Calculated properties

At the r²SCAN level, MnMoO₄ (#125) (remark: not the ground state) shows a magnetization M of 0.83 μB/atom. According to B3LYP, In6P4SbAs (C222) has a calculated lowest direct bandgap of 0.986 eV. According to r2SCAN+rVV10, W2V2STe7 (P3m1) (+2% biaxial strain in the (0001) plane) has a unit cell dimension a of 3.587 Å, a lattice parameter c of 27.52 Å, a calculated density of 7.553 g/cm3, an average nearest-neighbor distance ⟨dNN⟩ of 2.681 Å, a shortest Te–neighbor distance in the first coordination shell of 2.704 Å and a maximum distance from Te to its first-shell neighbors of 2.754 Å. According to HSE, 1T-TaTe₂ (#164) has a calculated band gap of 0.00 eV. As measured, TaTe2 (C2/m) has a band gap of 0 eV (metallic, no gap). At the DFT-LDA level, Ti₂MnPt₂CoAl₂ (#115) shows an average DOS within approximately ±0.2 eV of the Fermi level of 0.674 states/eV per atom, a spin polarization near EF of -10.40 % and a maximum local spin moment of 0.268 μB. According to SevenNet-l3i5 (machine-learned potential), BaCeCo₂O₆ (#123) has a G_VRH of 47.78 GPa, a Young's modulus (Voigt–Reuss–Hill average) of 113.9 GPa, a single-crystal elastic constant C11 of 118.7 GPa, a single-crystal elastic constant C12 of 40.08 GPa, a single-crystal elastic constant C13 of 24.04 GPa and a single-crystal elastic constant C33 of 140.5 GPa. According to SOGGA, Ni2Cu2InSb (P-6m2) has a formation energy per atom of -0.08 eV atom⁻¹. At the TPSS level, normal spinel Mg₂TiO₄ shows a calculated lowest direct bandgap of 4.505 eV. According to r²SCAN, LaAsO₃ (#160) has a V/N of 20.2 Å³/atom. At the BEEF-vdW level, VCrPt₆ (#123) shows a V/N of 15.3 Å³/atom. At the r2SCAN+rVV10 level, α-tetrathiafulvalene (C₆H₄S₄) (P = 1.5 GPa) shows a hole effective mass (harmonic mean over directions) of 1.718 m_0. At the PBEsol+SOC level, MoFeIrGe (#216) (remark: not the ground state) shows an average DOS within approximately ±0.2 eV of the Fermi level of 1.133 states/eV per atom, a maximum local spin moment of 2.303 μB and a largest magnitude of the atomic orbital moment μL of 0.068 μB. At the r²SCAN level, RaMgPH (#156) shows a V/N of 22.9 Å³/atom. According to HSE03, C₁₀H₄N₄S₄ (#14) has a calculated lowest direct bandgap of 2.055 eV. In experiments on it, the optical gap is 2.61 eV (powder, diffuse reflectance). At the r²SCAN level, Zr₄TiC₂Se (#187) shows a bulk modulus of 135 GPa. At the vdW-DF-C09 level, TaNbMo₈ (#83) ((100) biaxial strain, ε = +1%) shows an average DOS within approximately ±0.2 eV of the Fermi level of 0.519 states/eV per atom.